Formula; Symmetry; Theory; Atomic volume [Å^3/atom]; observed
hexagonal Ti2Se; P63/mmc; SevenNet-l3i5 (machine-learned potential); 17.6; Ti2Se (Pnnm): volume 16.46 Å³/atom (diffraction)